Within optB88-vdW, Cu3GeTe [No. 47] is found to have a mean atomic volume of 19.7 A^3/atom.
Within SevenNet-l3i5 (machine-learned potential), Ge3Si5 [No. 38] (-2.4% [010] uniaxial strain) is found to have a mean atomic volume of 21.3 A^3/atom.
rhombohedral Sb (+2% (0001) biaxial strain) was studied in SCAN, where its mean atomic volume equals 30.6 A^3/atom. Experimentally, unstrained Sb (R-3m) has a volume of 30.14 Å³/atom (diffraction).
BaTeO4 [F-43m] was studied in MACE-MPA-0 (machine-learned potential), where its mean atomic volume equals 21.8 A^3/atom. When BaTeO4 (P21/c) is measured, the volume is 16.71 Å³/atom (295 K, diffraction).
Within PET-OMat-S (machine-learned potential), NbMoO5 [No. 38] (+2.4% (001) biaxial strain) is found to have a mean atomic volume of 14.6 A^3/atom.
CsLiNb2S6 [No. 155] was studied in DFT-PBEsol, where its mean atomic volume equals 21.2 A^3/atom.
MnCdZn2O4 [No. 6] was studied in MACE-MPA-0 (machine-learned potential), where its mean atomic volume equals 13.9 A^3/atom.
Ca2SbTaO6 [P4/mmm] was studied in MACE-MPA-0 (machine-learned potential), where its mean atomic volume equals 14.2 A^3/atom.
Within DFT-PBE, MoCoGe [P-62m] is found to have a mean atomic volume of 13.6 A^3/atom.
NbSe2F [No. 38] was studied in SevenNet-l3i5 (machine-learned potential), where its mean atomic volume equals 28.3 A^3/atom.
Within DFT-PBEsol, Sb2Se3 [Immm] is found to have a mean atomic volume of 25.0 A^3/atom. In the lab, Sb2Se3 (Pnma) shows a volume of 27.09 Å³/atom (diffraction).
PbSi4C3Ge2 [No. 160] was studied in GFN1-xTB (tight binding), where its mean atomic volume equals 16.1 A^3/atom.
Within DFT-r2SCAN, rock-salt ZrN [No. 225] is found to have a mean atomic volume of 12.1 A^3/atom. When ZrN (Fm-3m) is measured, the volume is 11.99 Å³/atom (diffraction).
Within DFT-PBEsol, CdHgTe2 [P3m1] is found to have a mean atomic volume of 34.4 A^3/atom.
MgAl2N2F2 [No. 216] was studied in DFT-PBE, where its mean atomic volume equals 11.3 A^3/atom.
Within DFT-PBEsol, SnSiC2 [No. 115] (+1.5% (110) biaxial strain) is found to have a mean atomic volume of 13.1 A^3/atom.
Within DFT-PBE, Cd5S3SeTe [No. 44] (under 2 GPa) is found to have a mean atomic volume of 27.6 A^3/atom.
Within DFT-PBEsol, Rb2AgPO4 [No. 11] is found to have a mean atomic volume of 16.3 A^3/atom.
cubic perovskite SrHfO3 was studied in DFT-r2SCAN, where its mean atomic volume equals 13.8 A^3/atom.
Ca3Ag3PAs2 [No. 174] (+2.4% (0001) biaxial strain) was studied in r²SCAN+D3(BJ)-ATM, where its mean atomic volume equals 21.2 A^3/atom.
Within PET-OMat-S (machine-learned potential), Zr3VC4 [No. 221] (+2% (110) biaxial strain) is found to have a mean atomic volume of 12.5 A^3/atom.
Fe2CoNi [P4/mmm] was studied in MEAM (force field), where its mean atomic volume equals 11.6 A^3/atom.
Within DFT-PBEsol, Rh5B4 [No. 194] (under 15 GPa) is found to have a mean atomic volume of 10.1 A^3/atom. In experiments on Rh5B4 (P63/mmc) at ambient pressure, the volume is 10.72 Å³/atom (diffraction).
Within PET-OMat-S (machine-learned potential), VTaO4 [No. 65] (+1% (100) biaxial strain) is found to have a mean atomic volume of 11.7 A^3/atom.